rev-vdW-DF2 run on TiMnSe4 (P2/m, monoclinic) finished: D(E) averaged from about 0.2 eV below to about 0.2 eV above EF = 0.402 states/eV per atom, spin polarization near the Fermi level = -30.35 %, maximum local spin moment = 2.669 μ_B
GGA-PBEsol run on V2WRe2 (R-3m, rhombohedral) finished: wavenumber of the lowest-lying optical phonon at the Brillouin zone centre (negative if imaginary) = 164.9 cm⁻¹
r²SCAN run on BaSrAl2F10 (C2, monoclinic) finished: effective mass of electrons = 0.56 m₀
MACE-MPA-0 (machine-learned potential) run on La6As2P3Te (C2/m, monoclinic) finished: Hill shear modulus = 41.81 GPa, Young's modulus E in the Hill approximation = 103.4 GPa, Voigt-Reuss-Hill Poisson ratio ν_VRH = 0.237, longitudinal wave speed cL in a polycrystal = 4.627 km s⁻¹, transverse acoustic velocity vT in polycrystalline form = 2.716 km s⁻¹, Debye temperature derived from elastic moduli = 290.5 K
r²SCAN run on MoPt7 (P-6m2, hexagonal) finished: E_form = -0.09 eV atom⁻¹
GGA-PBEsol run on HfWTi2Si4 (Pmm2, orthorhombic), at p = 6 GPa finished: D(E) averaged from about 0.2 eV below to about 0.2 eV above EF = 0.448 states/eV per atom
GGA-PBEsol run on LiLuNiPb (F-43m, cubic), (001)-plane biaxial strain: +1% (remark: doubtful) finished: effective mass of electrons = 0.68 m₀
PBEsol+DMFT run on NiAgPt (Imma, orthorhombic), at p = 4.5 GPa finished: calculated electronic band gap = 0.00 eV
DD-RSH-CAM run on C6H11AuCl2S3 (P2_12_12_1, orthorhombic), under uniaxial strain of +2% in the [001] direction, other dimensions fixed finished: calculated electronic band gap = 6.37 eV
EAM (force field) run on Co2AgCu (I-4m2, tetragonal) finished: volume = 13.1 Å^3/atom
GGA-PBEsol run on Y6Cu4AgAu (I4/mmm, tetragonal) finished: bulk modulus = 81 GPa
AM05 run on NiAs-type PtSn finished: bulk modulus = 144 GPa
r2SCAN+rVV10 run on Pt4SnS6Se4 (P3m1), at 0.5 GPa finished: unit cell dimension a = 3.641 Å, c-axis lattice parameter = 26.44 Å, ρ = 7.697 g/cm³, average nearest-neighbor distance ⟨dNN⟩ = 2.467 Å, average Pt-site bond length (6 nearest neighbors) = 2.442 Å
rVV10 run on C17H22B10 (P-1, triclinic), at p = 2 GPa (remark: doubtful: the cell isn't fully relaxed) finished: harmonic mean of the directional hole effective masses = 3.019 m₀
r²SCAN run on wurtzite-stannite Cu2HgGeS4 (Pmn21), +2.25% biaxial strain in the (010) plane finished: volume = 20.4 Å^3/atom; vs experiment: unstrained Cu2HgGeS4 (I-42m): volume 19.84 Å³/atom (diffraction)
rev-vdW-DF2 run on CaLaY2Te4 (P2/m, monoclinic), uniaxial strain ∥ [001]: +0.8% finished: D(E) averaged from about 0.2 eV below to about 0.2 eV above EF = 0.509 states/eV per atom, strain energy per atom = 0.190 meV/atom, tension-positive uniaxial stress = 0.283 GPa
r²SCAN run on CdOsF6 (R-3, rhombohedral) (remark: doubtful: the average over energy may be far from the value at the Fermi level itself, and can even change the other way) finished: D(E) averaged from about 0.2 eV below to about 0.2 eV above EF = 0.613 states/eV per atom
vdW-DF3-opt2 run on La2Au6Al (P-3m1, trigonal) (remark: doubtful) finished: D(E) averaged from about 0.2 eV below to about 0.2 eV above EF = 0.414 states/eV per atom
r²SCAN run on PtCu6In (P-6m2, hexagonal) finished: unit cell dimension a = 5.306 Å, c-axis lattice parameter = 4.303 Å, ρ = 10.94 g/cm³, average nearest-neighbor distance ⟨dNN⟩ = 2.585 Å
HISS run on ErB2C (Pmma, orthorhombic) finished: D(E) averaged from about 0.2 eV below to about 0.2 eV above EF = 0.184 states/eV per atom, spin polarization near the Fermi level = 2.82 %, maximum local spin moment = 2.981 μ_B
r²SCAN run on orthoenstatite-type magnesium metagermanate, (001)-plane biaxial strain: -2.25% finished: calculated Eg^dir = 3.961 eV; vs experiment: unstrained MgGeO3 (Pbca): optical gap 5.68 eV (polycrystal, 295 K, diffuse reflectance)
GW (G0W0 from PBEsol) run on WMoAs2Br2 (P3m1, trigonal), (0001)-plane biaxial strain: +1% finished: calculated electronic band gap = 0.81 eV
GFN1-xTB (tight binding) run on Al5Ga3P4As4 (P1), -3% uniaxial strain along [100] finished: volume = 17.6 Å^3/atom
SCAN+rVV10 run on GaBiS4 (Cmmm, orthorhombic) finished: D(E) averaged from about 0.2 eV below to about 0.2 eV above EF = 0.591 states/eV per atom
HSE run on Fe5Sn2Si (Cmmm, orthorhombic), under uniaxial strain of +3% in the [010] direction, other dimensions fixed (remark: not the ground state) finished: calculated electronic band gap = 0.00 eV
r2SCAN+D3(BJ) run on C6H14AuN4O12 (P-1, triclinic) finished: D(E) averaged from about 0.4 eV below to about 0.4 eV above EF = 0.076 states/eV per atom
r²SCAN run on FeCo2Ni9 (P4/mmm, tetragonal), at p = 4 GPa finished: D(E) averaged from about 0.4 eV below to about 0.4 eV above EF = 0.947 states/eV per atom, spin polarization near the Fermi level = -71.04 %, c11 = 248.2 GPa, c12 = 256.9 GPa, c13 = 183.8 GPa, c33 = 328.1 GPa
HISS run on Nb2Ta3Mo4 (P-3m1, trigonal) finished: calculated electronic band gap = 0.00 eV
GGA-PBEsol run on TlFeF6 (R-3, rhombohedral) finished: maximum local spin moment = 4.121 μ_B
GGA-PBEsol run on Ti3Al3CN5 (P3m1) finished: volume = 9.0 Å^3/atom
r2SCAN+D3(BJ) run on Mo3ReS6Te2 (Cm, monoclinic), at p = 4 GPa finished: D(E) averaged from about 0.4 eV below to about 0.4 eV above EF = 0.234 states/eV per atom
LDA run on bcc argon (Im-3m, cubic) (remark: doubtful) finished: harmonic mean of the directional hole effective masses = 1.887 m₀